orthorhombic Na₃H₂F (space group Immm, orthorhombic) was studied in LDA (VWN), where its hole mass (harmonic mean over directions) equals 1.539 m_e. monoclinic K₂CdBr₃Cl (space group Cm, monoclinic) was studied in DFT (r2SCAN) (remark: doubtful), where its hole mass (harmonic mean over directions) equals 1.351 m_e. Within hybrid DFT (HSE06), Ba3Zn2P4 (space group C2/m) (remark: doubtful: the gap is so narrow that the bands may be inverted) is found to have a hole mass (harmonic mean over directions) of 0.318 m_e. ScIn2AlN4 (space group Pmm2) was studied in MS-PBEl (remark: doubtful), where its hole mass (harmonic mean over directions) equals 0.530 m_e. Within DFT (r2SCAN), tetragonal BaCu₂SiS₄ (space group I4̄2m, tetragonal) is found to have a hole mass (harmonic mean over directions) of 0.832 m_e. Within DFT (LDA), rhombohedral BaPH (space group R3m, rhombohedral) is found to have a hole mass (harmonic mean over directions) of 0.293 m_e. tetragonal AgZn₂AlSe₄ (space group I4̄2m, tetragonal) was studied in optB86b-vdW, where its hole mass (harmonic mean over directions) equals 0.273 m_e. In the lab, MgSiO3 (Pnma) shows a shear modulus of 172.9 GPa (polycrystal, Brillouin scattering). In the lab, MgSiO3 (phase not stated) shows a Young's modulus of 90 GPa (ceramic). Within DFT (r2SCAN), rhombohedral MgSiO₃ (space group R32, rhombohedral) is found to have a hole mass (harmonic mean over directions) of 2.805 m_e, a shear modulus (Hill average) of 140.2 GPa, a Young's modulus (Hill average) of 349.4 GPa, an elastic constant C11 of 406.8 GPa and an elastic constant C12 of 156.9 GPa. MgZnIn2F6 (space group Fm-3m) was studied in DFT (LDA), where its hole mass (harmonic mean over directions) equals 1.374 m_e. double perovskite La₂FeCoO₆ (space group R3̄, rhombohedral) was studied in hybrid DFT (HSE06), where its hole mass (harmonic mean over directions) equals 0.846 m_e and its largest spin moment on one atom equals 4.095 μB. Within DFT (r2SCAN), tetragonal Na₂Ca₂AsP (space group P4̄m2, tetragonal) (remark: doubtful) is found to have a hole mass (harmonic mean over directions) of 2.399 m_e. tetragonal Rb₂TaSCl₅ (space group I4mm, tetragonal) was studied in DFT (r2SCAN) (remark: doubtful), where its hole mass (harmonic mean over directions) equals 1.712 m_e. rhombohedral YScIn₂N₄ (space group R3m, rhombohedral) was studied in DFT (r2SCAN), where its hole mass (harmonic mean over directions) equals 0.435 m_e. trigonal Hg₃Zn₅S₇Se (space group P3m1, trigonal) was studied in optB88-vdW, where its hole mass (harmonic mean over directions) equals 0.271 m_e. CaCdBr2 (space group R-3m) was studied in DFT (LDA), where its hole mass (harmonic mean over directions) equals 0.616 m_e, its elastic constant C11 equals 23.91 GPa, its elastic constant C12 equals 5.86 GPa, its elastic constant C13 equals 2.56 GPa and its elastic constant C33 equals 19.58 GPa. Within mBEEF, Al3GaP2Bi2 (space group C2) is found to have a hole mass (harmonic mean over directions) of 0.202 m_e. trigonal Mg₅ZnS₂Te₄ (space group P3m1, trigonal) was studied in DFT-PBEsol, where its hole mass (harmonic mean over directions) equals 0.456 m_e, its shear modulus (Hill average) equals 14.33 GPa, its Young's modulus (Hill average) equals 38.67 GPa, its elastic constant C11 equals 66.85 GPa and its elastic constant C12 equals 31.80 GPa. Within GFN1-xTB (tight binding), W4S6TeSe (space group Cm) (remark: doubtful: it relaxed to a cell whose proportions differ from the given one's by over 8%) is found to have a hole mass (harmonic mean over directions) of 0.489 m_e, a shear modulus (Hill average) of 51.88 GPa, a Young's modulus (Hill average) of 127.0 GPa, a highest zone-centre vibration of the computed cell of 427.3 cm⁻¹ and a Poisson's ratio (Hill average) of 0.224. rhombohedral Ca₂AuP (space group R3m, rhombohedral) was studied in TASK, where its hole mass (harmonic mean over directions) equals 1.171 m_e. Within DFT-PBEsol, tetragonal Li₇O₂Cl₃ (space group I4/mmm, tetragonal) (remark: doubtful) is found to have a hole mass (harmonic mean over directions) of 1.570 m_e. Within DFT-PBEsol, MgHgC4N4S4 (space group I-4) is found to have a hole mass (harmonic mean over directions) of 3.345 m_e, a shear modulus (Hill average) of 3.04 GPa, a Young's modulus (Hill average) of 7.49 GPa, an elastic constant C11 of 19.79 GPa and an elastic constant C12 of 2.18 GPa. trigonal MgHgZnS₃ (space group P3m1, trigonal) was studied in DFT (r2SCAN), where its hole mass (harmonic mean over directions) equals 0.446 m_e. Within PBEsol+D3(BJ), In2GaAlO6 (space group P-6m2) is found to have a hole mass (harmonic mean over directions) of 1.732 m_e. triclinic AgAuN₄Te₂ (space group P1̄, triclinic) was studied in HSE06+D3(BJ) (remark: doubtful), where its hole mass (harmonic mean over directions) equals 1.814 m_e.